{"formula": "HT-clinoenstatite MgSiO₃", "case": "(001) facet, 4.9 Å film", "xc": "DFT (r2SCAN)", "mean distance to the nearest neighbour [Å]": 1.690, "distance between the film's outermost nuclei [Å]": 3.643, "shortest distance between two atoms [Å]": 1.595}
{"formula": "Bi₂Sb₂Te₅Se", "sg": "Pm", "xc": "PBE+D3(BJ)", "energy of mixing from BiSbTe3 and BiSbSe3 in the R3m structure [meV/atom]": 5.277}
{"formula": "HfSn₂Te₂S₃Se", "case": "2D sheet", "xc": "CHGNet 0.3.0 (machine-learned potential)", "energy of mixing from HfSn2S5Se and HfSn2Te5Se as such sheets [meV/atom]": 13.36}
{"formula": "IrSn₄", "sg": "Ccce", "case": "(110) facet, 5.6 Å film", "xc": "DFT (PBE)", "density of states within about 0.2 eV of the Fermi level [states/eV per atom]": 0.549}
{"formula": "SnSSe", "sg": "P-3m1", "case": "As substituting for Se, 1 in 8", "xc": "PBE+D3(BJ)", "lattice constant a [Å]": 3.736, "mean distance from the doped site to its 3 nearest neighbours [Å]": 2.749, "change in volume per atom [%]": -0.592}
{"formula": "Ga₄Al₄P₅As₃", "sg": "Cm", "case": "neutral H interstitial defect, 32-atom cell, from the pure elements", "xc": "MACE-MPA-0 (machine-learned potential)", "defect formation energy [eV]": 1.21}
{"formula": "Ti2CN", "sg": "P-3m1", "case": "(10-10) surface, 10.4 Å film", "xc": "DFT (PBE)", "work function [eV]": 2.98}
{"formula": "2H-AuAlO₂", "sg": "P6₃/mmc", "case": "(11-20) facet, 4.4 Å film", "xc": "DFT (PBE)", "electron affinity [eV]": 4.08}
{"formula": "RhCo", "sg": "C2/m", "case": "(001) facet, 11.8 Å film", "xc": "DFT (PBEsol)", "work function [eV]": 4.94}
{"formula": "KMgBi", "sg": "P4/nmm", "case": "(100) facet, 12.2 Å film", "xc": "DFT (r2SCAN)", "mean distance to the nearest neighbour [Å]": 3.141, "distance between the film's outermost nuclei [Å]": 9.947, "shortest distance between two atoms [Å]": 2.819}
{"formula": "MgZnO₂", "sg": "Pmn2₁", "xc": "MACE-MPA-0 (machine-learned potential)", "energy of formation [eV/atom]": -2.17}
{"formula": "CdSnSb₂", "sg": "R3m", "case": "(11-20) facet, 7.1 Å film", "xc": "DFT (PBE)", "mean distance to the nearest neighbour [Å]": 2.828, "distance between the film's outermost nuclei [Å]": 5.422, "shortest distance between two atoms [Å]": 2.789}
{"formula": "ZrTiCoSi₂", "sg": "I-4m2", "case": "neutral Co vacancy defect, 25-atom cell, from the pure elements", "xc": "DFT (PBEsol)", "defect formation energy [eV]": 1.78}
{"formula": "In₅Ga₂AlSb₈", "sg": "Amm2", "case": "Sn substituting for In (site 3 of 3), 10% Sn", "xc": "DFT (PBE)", "calculated gap between filled and empty levels [eV]": 0.000}
{"formula": "Cd₂SnGeO₆", "sg": "R3", "case": "neutral Sn vacancy defect, 40-atom cell", "xc": "DFT (LDA)", "remark": "doubtful: the moment doesn't fit the electron count, so bands are partly filled on this k-mesh", "net spin moment of the cell [μB]": 3.868, "largest spin moment on one atom [μB]": 0.495}
{"formula": "Sn₅GeC₆", "sg": "P31m", "xc": "DFT (PBEsol)", "hole mass (harmonic mean over directions) [m_e]": 0.293, "shear modulus (Hill average) [GPa]": 97.51, "Young's modulus (Hill average) [GPa]": 238.1, "highest zone-centre vibration of the computed cell [cm⁻¹]": 668.3, "energy of mixing from SnC and GeC in the P63mc structure [meV/atom]": 17.35, "Poisson's ratio (Hill average)": 0.221}
{"formula": "AgCuSn", "sg": "I4/mmm", "xc": "DFT (PBEsol)", "density of states within about 0.4 eV of the Fermi level [states/eV per atom]": 0.332}
{"formula": "CdZnSSe", "sg": "Pmc2₁", "case": "neutral antisite Se on the S sublattice, 32-atom cell", "xc": "DFT (PBEsol)", "calculated widest gap near the Fermi level [eV]": 0.952, "calculated gap between filled and empty levels [eV]": 0.952, "observed": "Cd0.5Zn0.5S0.5Se0.5 (wurtzite, P63mc): band gap = 2.45 eV (film, 300 K, optical transmission)"}
{"formula": "Hf₂ZrTiO₈", "sg": "P-42m", "xc": "MACE-MPA-0 (machine-learned potential)", "volume [Å³/atom]": 11.0}
{"formula": "rock-salt InN", "case": "neutral In vacancy defect, 32-atom cell, In-rich", "xc": "DFT (LDA)", "defect formation energy [eV]": 4.24}
{"formula": "Zr₂CSi", "sg": "Pmc2₁", "xc": "MACE-MPA-0 (machine-learned potential)", "energy of formation [eV/atom]": -0.41}
{"formula": "GeSb₂Se₂Te₂", "sg": "R3m", "case": "2D sheet, 1 layer", "xc": "rSCAN", "remark": "doubtful: it includes the strain energy of another functional's geometry", "energy of formation [eV/atom]": -0.11}
{"formula": "MgAl", "sg": "Pmma", "xc": "MACE-MPA-0 (machine-learned potential)", "volume [Å³/atom]": 19.3}
{"formula": "HfTaNbC₃", "sg": "Imm2", "case": "(010) facet, 4.5 Å film", "xc": "DFT (PBEsol)", "work function [eV]": 3.28}